MS2 predicts that rhombohedral Sb (R-3m) (at 3 gigapascals) has a cell volume per atom of 27.8 A^3/atom. In the lab, Sb (R-3m) at ambient pressure shows a volume of 30.21 Å³/atom (299 K, diffraction).

HSE06@PBE predicts that tetragonal Sr2HfZrO6 (P4/mmm) has a calculated bandgap of 5.37 eV.

PET-OMAD-S (machine-learned potential) predicts that orthorhombic Ta3VW2N6 (Pmm2) (under biaxial strain of +3% in the (001) plane, other dimensions fixed) has an elastic strain energy of 44.75 meV atom⁻¹ and a half-trace of the in-plane stress tensor (compression negative) of 22.37 GPa.

DFT-PBE predicts that monoclinic Fe2CoNi (Cm) (at 2.5 gigapascals) has an average DOS within approximately ±0.2 eV of the Fermi level of 0.897 states/eV per atom, an avg. Fermi velocity vF of 2.647 10⁵ m/s, a spin polarisation near the Fermi level of -60.84 % and a maximum site-projected spin moment of 2.568 μB.

DFT-PBEsol gives rhombohedral Cs3RbClI3 (R-3m) (under biaxial strain of +2% in the (10-10) plane, other dimensions fixed) an elastic strain energy of 3.065 meV atom⁻¹ and a half-trace of the in-plane stress tensor (compression negative) of 0.559 GPa.

revPBE gives Pb3SnS2Se2 (Pmmm) (-2% uniaxial strain along [100]) a cell volume per atom of 28.6 A^3/atom.

mBJ gives elpasolite (K2NaAlF6) a calculated bandgap of 11.16 eV.

DFT-PBEsol predicts that a sheet of Mo2S3Se (+1% biaxial strain in its plane) has a mean NN distance of 2.416 Å, a thickness d from the bottommost to the topmost atom of 3.250 Å, a minimum distance from Mo to its nearest neighbors of 2.390 Å and a first-shell Mo bond distance (max.) of 2.523 Å.

HSE03 predicts that BaSc2ZrO6 (R32) has a calculated bandgap of 4.27 eV.

GW (G0W0@PBE) predicts that diamond (C) (at 4 gigapascals) has a calculated bandgap of 5.50 eV. Measurements on C (diamond, Fd-3m) at ambient pressure find a band gap of 5.33 eV (indirect).

DFT-PBEsol predicts that GaAlP2 (P3m1) (on the lattice of GaAlAs2) (remark: without LO-TO splitting) has a top zone-centre optical mode of 376 cm-1.

DFT-PBE predicts that monoclinic Zr2As3PS12 (Pm) (under +2.25% shear between [001] and [010]) has a mean NN distance of 2.186 Å, a minimum distance from Zr to its nearest neighbors of 2.587 Å and a first-shell Zr bond distance (max.) of 2.926 Å.

DFT (LDA) predicts that orthorhombic ZrO2 (Pca2_1) (remark: doubtful) has a cell volume per atom of 11.0 A^3/atom. Measurements on ZrO2 (Pca21) find a volume of 11.28 Å³/atom (diffraction).

DFT-r2SCAN gives trigonal GaBPAs (P3m1) (-2.4% (0001) biaxial strain) a cell volume per atom of 16.2 A^3/atom.

DFT-r2SCAN gives trigonal WMoTa2S8 (P3m1) (at 2 gigapascals) a calculated bandgap of 0.00 eV.

RPBE gives zinc blende GaBi (under biaxial strain of -3% in the (110) plane, other dimensions fixed) (remark: without LO-TO splitting) a top zone-centre optical mode of 182 cm-1.